Calculated properties

SrCa3Ti4O12 [Amm2]
functional: HSE06 hybrid DFT
computed bandgap: 3.62 eV

K2PdF3Cl [Amm2]
functional: HSE06 hybrid DFT
computed bandgap: 3.43 eV

In3Al2PSb4 [C2]
functional: GW (G0W0@r2SCAN)
computed bandgap: 1.25 eV

Ni3Fe [Pmmn], ε_biax = -1% in the (001) plane
functional: PBEsol+DMFT
computed bandgap: 0.00 eV

Ni2CoCuSn4 [P-3m1], on the lattice of Ni2AuCuSn4
functional: r2SCAN meta-GGA
computed bandgap: 0.00 eV

Ba3NiO4 [R-3c], -0.5% biaxial strain in the (0001) plane
functional: PBEsol+DMFT
computed bandgap: 2.87 eV

NbSn2S6 [C2/m]
functional: DFT-LDA
computed bandgap: 0.00 eV

Ga2Al4N3As3 [Cm], uniaxially strained by -1% along [010]
functional: DFT (PBEsol)
computed bandgap: 0.00 eV

ordered GeSe0.25S0.75 [P1]
functional: HSE06 hybrid DFT
computed bandgap: 0.95 eV

GeTi2C2Sn [I-4m2]
functional: HISS
remark: doubtful
computed bandgap: 0.41 eV

bismuth sulphide (Bi2S3) [P31c], (0001) biaxial strain, ε_∥ = +1.6%, ε_⊥ = 0
functional: DFT (PBEsol)
computed bandgap: 0.67 eV
expt.: unstrained Bi2S3 (orthorhombic, Pnma): band gap 1.3 eV

monoclinic NaHO [P21/m]
functional: DD-PBE0
computed bandgap: 7.53 eV

Mn3Ge [P63/mmc], pressurized to 16 GPa
functional: DFT (PBEsol)
computed bandgap: 0.00 eV
expt.: Mn3Ge (phase not stated) at ambient pressure: band gap 0 eV (a metal, no gap)

HfZr2Se6 [P-31m], ordered, space group P-31m, 33% unlike pairs
functional: HSE06+D3
computed bandgap: 1.04 eV

ZnScAlTe4 [I-4]
functional: HSE06 hybrid DFT
computed bandgap: 2.30 eV

Sb3NbO7 [C2221]
functional: DFT-LDA
computed bandgap: 1.14 eV

Cd2Zn2SeTe3 [Pmm2]
functional: GW (G0W0@HSE06)
computed bandgap: 1.65 eV

Ba2CaNAs [P4/mmm], at the lattice parameters of Sr2CaNAs
functional: HSE06 hybrid DFT
computed bandgap: 0.00 eV

Ga5AlAs4Sb2 [P3m1]
functional: MN12-SX
computed bandgap: 0.33 eV

NaCuHgSiS4 [I-4]
functional: HSE06 hybrid DFT
computed bandgap: 1.85 eV

Rh3NiAl6 [Amm2], at 4 GPa
functional: HSE06 hybrid DFT
computed bandgap: 0.00 eV

Mg7Se5Te2 [R3m]
functional: GW (G0W0@r2SCAN)
computed bandgap: 3.18 eV

SnCd2HgS4 [I-42m]
functional: DFT (PBEsol)
computed bandgap: 1.16 eV

MnRhNiGa [Pmmm]
functional: HSE06 hybrid DFT
computed bandgap: 0.00 eV

CoAuCuBi3 [P-3m1], at 1.5 GPa
functional: DFT-LDA
computed bandgap: 0.00 eV

CdZn6Se7 [R3m], +1.5% biaxial strain in the (0001) plane, other dimensions held
functional: HSE06 hybrid DFT
computed bandgap: 1.86 eV

Li2CdSTe [P3m1], ε_biax = +3% in the (0001) plane
functional: WC
computed bandgap: 1.59 eV

Mg2RuCu [P4/mmm], ε_biax = +3% in the (110) plane
functional: SCAN
computed bandgap: 0.00 eV

C8H6F3NO [P-1], at 3 GPa
functional: GW (G0W0@HSE06)
computed bandgap: 5.84 eV

Fe5Pt3 [I4/mmm], on the lattice of Fe5Co3
functional: r2SCAN meta-GGA
computed bandgap: 0.00 eV

powellite (calcium molybdenum oxide), pressurized to 4 GPa
functional: BLYP
computed bandgap: 3.43 eV
expt.: CaMoO4 (tetragonal scheelite, I41/a) at ambient pressure: band gap 3.79 eV (powder, UV-vis diffuse reflectance)

BaLa2MnS5 [I4/mcm], spins alternating (101) planes
functional: PBE0
computed bandgap: 2.95 eV